First-principles data

When Al6 Pt1 Rh5 (Cmmm, no. 65) is calculated with PET-OMat-S (machine-learned potential) (remark: without LO-TO splitting), the highest Γ-point phonon frequency is 382 cm-1.

We ran PET-MAD-S 1.6 (machine-learned potential) on Ga4SnSe8 (R3m) (remark: without LO-TO splitting) and found that its highest Γ-point phonon frequency is 256 cm-1.

When Cr3W3Ge2 (R32) is calculated with DFT (PBEsol) (remark: without LO-TO splitting), the highest Γ-point phonon frequency is 300 cm-1.

When C1 Lu2 N2 O2 (P63/mmc, no. 194) is calculated with DFT (PBEsol) (remark: without LO-TO splitting), the highest Γ-point phonon frequency is 2230 cm-1.

We ran PET-MAD-S 1.6 (machine-learned potential) on Na2AgPS4 (I-4) (remark: without LO-TO splitting) and found that its highest Γ-point phonon frequency is 511 cm-1.

We ran PET-OMat-S (machine-learned potential) on MgScSi6 (P4/mmm) (remark: without LO-TO splitting) and found that its highest Γ-point phonon frequency is 333 cm-1.

We ran r2SCAN meta-GGA on Al1 As4 B3 (Amm2, no. 38) (remark: without LO-TO splitting) and found that its highest Γ-point phonon frequency is 677 cm-1.

When TiFeSb (P63mc) is calculated with SevenNet-0 (machine-learned potential) (remark: doubtful: it relaxed to a cell whose proportions differ from the given one's by over 8%; without LO-TO splitting), the highest Γ-point phonon frequency is 234 cm-1.

We ran DFT (PBEsol) on KCNTe (Pbcm) (remark: without LO-TO splitting) and found that its highest Γ-point phonon frequency is 2037 cm-1.

We ran MACE-MPA-0 (machine-learned potential) on Ge2 S1 Se3 Sn2 (I4/mmm, no. 139) (remark: without LO-TO splitting) and found that its highest Γ-point phonon frequency is 148 cm-1.

When Ag1 K5 O2 Se1 (P4/mmm, no. 123) is calculated with DFT (PBEsol) (remark: without LO-TO splitting), the highest Γ-point phonon frequency is 545 cm-1.

We ran rVV10 on CO2 (Pbcn) (at 8 GPa) (remark: without LO-TO splitting) and found that its highest Γ-point phonon frequency is 2343 cm-1. In experiments on CO2 (alpha-CO2 (cubic), Pa-3), the highest zone-centre phonon is 2344 cm⁻¹ (film, 65 K, infrared transmission spectroscopy).

When ordered Mg0.6Hg0.4S (I-4m2, no. 119) is calculated with DFT (PBEsol) (remark: without LO-TO splitting), the highest Γ-point phonon frequency is 377 cm-1.

When Co2 Fe1 Mn2 Pt1 (P4mm, no. 99) is calculated with MACE-MPA-0 (machine-learned potential) (remark: without LO-TO splitting), the highest Γ-point phonon frequency is 252 cm-1.

When C15H10O2 (P-1, no. 2) (1 GPa) is calculated with r²SCAN+D3(BJ) (remark: without LO-TO splitting), the highest Γ-point phonon frequency is 3240 cm-1.

We ran DFT (PBEsol) on Ba2 Co1 N1 Pt1 (P4/mmm, no. 123) (remark: not the ground state; doubtful; without LO-TO splitting) and found that its highest Γ-point phonon frequency is 868 cm-1.

When As1 Eu1 Ru1 (P4/nmm, no. 129) is calculated with rVV10 (remark: without LO-TO splitting), the highest Γ-point phonon frequency is 227 cm-1.

When Au3 P1 Se4 (Pmn21, no. 31) is calculated with DFT (PBEsol) (remark: without LO-TO splitting), the highest Γ-point phonon frequency is 353 cm-1.

When Ge1 Ni1 Ti1 (P-6m2, no. 187) is calculated with PET-OMat-S (machine-learned potential) (remark: without LO-TO splitting), the highest Γ-point phonon frequency is 286 cm-1.

We ran DFT (PBEsol) on Bi1 Ca1 K1 (P4/nmm, no. 129) (remark: without LO-TO splitting) and found that its highest Γ-point phonon frequency is 190 cm-1.

When C18H14O2S2 (P-1) (at 4 GPa) is calculated with r²SCAN+D3(BJ) (remark: without LO-TO splitting), the highest Γ-point phonon frequency is 3240 cm-1.

When Ba2 Lu2 O5 (P4/mmm, no. 123) is calculated with HISS+SOC (remark: without LO-TO splitting), the highest Γ-point phonon frequency is 739 cm-1.

When O1 Si1 Ti3 (Cmcm, no. 63) is calculated with SevenNet-0 (machine-learned potential) (remark: without LO-TO splitting), the highest Γ-point phonon frequency is 370 cm-1.

We ran SevenNet-0 (machine-learned potential) on Pd4 Pt2 Ti1 Zr1 (P4/mmm, no. 123) (remark: without LO-TO splitting) and found that its highest Γ-point phonon frequency is 174 cm-1.

When C8H6Se2 (P21/c, no. 14) is calculated with r²SCAN+D3(BJ) (remark: without LO-TO splitting), the highest Γ-point phonon frequency is 3238 cm-1.

When Be1 Mg5 S1 Se5 (R3, no. 146) is calculated with PET-MAD-S 1.6 (machine-learned potential) (remark: without LO-TO splitting), the highest Γ-point phonon frequency is 444 cm-1.

We ran PET-MAD-S 1.6 (machine-learned potential) on C7Si5 (Pm) (remark: without LO-TO splitting) and found that its highest Γ-point phonon frequency is 1077 cm-1.

When Cd3 Hg2 Te6 Zn1 (P3m1, no. 156) is calculated with Stillinger-Weber (force field) (remark: without LO-TO splitting), the highest Γ-point phonon frequency is 260 cm-1.

When Al6 P1 Sb5 (Pmmm, no. 47) is calculated with DFT (PBEsol) (remark: without LO-TO splitting), the highest Γ-point phonon frequency is 248 cm-1.

We ran DFT (PBEsol) on Al1 B2 N1 Sb2 (P3m1, no. 156) (remark: without LO-TO splitting) and found that its highest Γ-point phonon frequency is 830 cm-1.

When Ir1 Si2 V5 (P-4m2, no. 115) is calculated with PET-OMat-S (machine-learned potential) (remark: without LO-TO splitting), the highest Γ-point phonon frequency is 382 cm-1.

We ran DFT (PBEsol) on Hg1 Mo3 (Pm-3n, no. 223) (remark: without LO-TO splitting) and found that its highest Γ-point phonon frequency is 212 cm-1.